Computed values

DFT (PBEsol) gives Au2CdGeTe4 (I-4) an atomic volume of 30.9 Å^3/atom.

DFT (PBEsol) predicts that Ba5P4 (Cmce) (+1.5% equibiaxial strain in (001)) has an atomic volume of 31.9 Å^3/atom. In the lab, unstrained Ba5P4 (Pnma) shows a volume of 32.10 Å³/atom (diffraction).

r2SCAN meta-GGA gives CaLaPd2As2 (P-3m1) an atomic volume of 21.9 Å^3/atom.

DFT-LDA gives W2GeSi (Fm-3m) an atomic volume of 14.2 Å^3/atom.

HSE06 hybrid DFT gives Cd2Be2STe3 (P3m1) an atomic volume of 26.3 Å^3/atom.

PET-OMAD-S (machine-learned potential) gives MgLaCu2 (P63/mmc) an atomic volume of 20.0 Å^3/atom.

r2SCAN meta-GGA gives InBAl3Sb5 (Imm2) an atomic volume of 28.1 Å^3/atom.

SevenNet-l3i5 (machine-learned potential) gives MgZn3Se4 (P-4m2) an atomic volume of 24.5 Å^3/atom.

PET-MAD-S 1.6+D3(BJ) (machine-learned potential) predicts that CdAlGaSe3Te (P1) (+1.5% equibiaxial strain in (100)) has an atomic volume of 27.6 Å^3/atom.

DFT (PBEsol) gives Cs2KAc3Te6 (C2/m) an atomic volume of 43.2 Å^3/atom.

PET-MAD-S 1.6 (machine-learned potential) predicts that BaAgBr6 (R-3m) has an atomic volume of 31.6 Å^3/atom.

PET-OMat-S (machine-learned potential) gives MgYCo4 (F-43m) an atomic volume of 14.4 Å^3/atom.

DFT (PBEsol) gives NiPt5Fe2 (I4/mmm) an atomic volume of 13.8 Å^3/atom.

rSCAN predicts that CuPt-ordered InAlP2 (R3m) has an atomic volume of 22.9 Å^3/atom.

MACE-MPA-0 (machine-learned potential) gives Si4GePt3 (R3) an atomic volume of 17.0 Å^3/atom.

r2SCAN meta-GGA predicts that Mn6N (P-31m) (+1.6% biaxial strain in the (0001) plane) has an atomic volume of 10.0 Å^3/atom.

DFT (PBEsol) predicts that PtAl7 (Fm-3m) has an atomic volume of 15.4 Å^3/atom.

rev-vdW-DF2 gives AlBN2 (Cm) (+0.5% biaxial strain in the (100) plane) an atomic volume of 9.1 Å^3/atom.

DFT (PBEsol) gives TiNiCo5 (P4/mmm) an atomic volume of 11.8 Å^3/atom.

PET-OMat-S+D3(BJ) (machine-learned potential) gives Al3Ga5P3As4Sb (Pm) an atomic volume of 22.5 Å^3/atom.

DFT (PBEsol) predicts that V2MoO8 (Cmm2) (-2% equibiaxial strain in (001)) (remark: doubtful: two programs disagree under PBEsol) has an atomic volume of 13.1 Å^3/atom. Experiment gives unstrained V2MoO8 (Cmm2) a volume of 13.18 Å³/atom (diffraction).

DFT (PBEsol) gives TaMnIrTl (F-43m) an atomic volume of 15.6 Å^3/atom.

HSE06 hybrid DFT gives YSc2AlN4 (R-3m) (at 3 GPa) an atomic volume of 11.2 Å^3/atom.

MACE-MPA-0 (machine-learned potential) predicts that Cs2KCo3Se6 (C2/m) (+2.4% equibiaxial strain in (100)) has an atomic volume of 23.6 Å^3/atom.